Computed values

According to PBE, C2Nb2TaW [P3m1] (P3m1 order with 10% unlike pairs) has a mean atomic volume of 13.7 Å^3/atom.
According to r2SCAN, ThCr2Si2-type Co2LaSi2 has an average DOS within approximately ±0.2 eV of the Fermi level of 0.638 states/eV per atom.
At the GFN1-xTB (tight binding) level, AlB3N4 [Imm2] (at 4.5 GPa) (remark: doubtful) shows a hole effective mass (harmonic mean over directions) of 2.493 m_0.
At the LAK level, GeS6SiSn [Cc] (-1% biaxial strain in the (001) plane) (remark: doubtful) shows a hole effective mass (harmonic mean over directions) of 1.337 m_0.
At the PBE level, ordered Sn0.5Si0.5O2 [C2] (-3% biaxial strain in the (100) plane) shows a distance from silicon to the furthest atom in its first coordination sphere of 1.642 Å and a perpendicular strain ε_⊥ along the (100) normal of 0.930 %.
At the EAM (force field) level, Co5Fe3 [Pmm2] (-1.5% uniaxial strain along [001]) shows a mean atomic volume of 11.2 Å^3/atom.
Measurements on RbI (Fm-3m) find a volume of 49.21 Å³/atom (diffraction). At the LDA level, CsCl-type RbI [Pm-3m] shows a mean atomic volume of 38.4 Å^3/atom.
At the PBE level, ScVSi2 [Pmc21] shows a mean atomic volume of 15.4 Å^3/atom.